Calculated properties

Ni6PtCo (Fm-3m) by DFT-LDA (remark: doubtful: it includes the strain energy of another functional's geometry) => formation energy per atom 0.01 eV/atom
CaPbZr2O6 (Pmm2) by DFT (PBEsol) => formation energy per atom -2.93 eV/atom
Zn4Se2TeS (Amm2) by SevenNet-0 (machine-learned potential) => average volume per atom 24.2 A^3/atom
VMoS4, two-dimensional (2D) nanosheet, uniaxial strain ε_yy = +0.8%, y in-plane and ⊥ shortest lattice vector by DFT (PBEsol) => electronic density of states near the Fermi level (within about 0.2 eV) 0.526 states/eV per atom, strain energy E_s 0.597 meV/atom, uniaxial stress as force per unit width (positive for tension) 0.857 N/m
MoCrN2 (P3m1) by DFT-LDA => electronic density of states near the Fermi level (within about 0.4 eV) 0.535 states/eV per atom
CuI (P4/nmm), +1% uniaxial strain along [110] by optB88-vdW => strain energy E_s -0.064 meV/atom, uniaxial tensile stress (negative in compression) -0.076 GPa
cubic perovskite lead metastannate (Pm-3m), under an applied pressure of 2 GPa by revTPSS => average volume per atom 13.4 A^3/atom; vs lab value: PbSnO3 (Fd-3m) at ambient pressure: volume 15.39 Å³/atom (diffraction)
In4PAs3 (R3m) by GFN1-xTB (tight binding) => elastic tensor component C44 13.02 GPa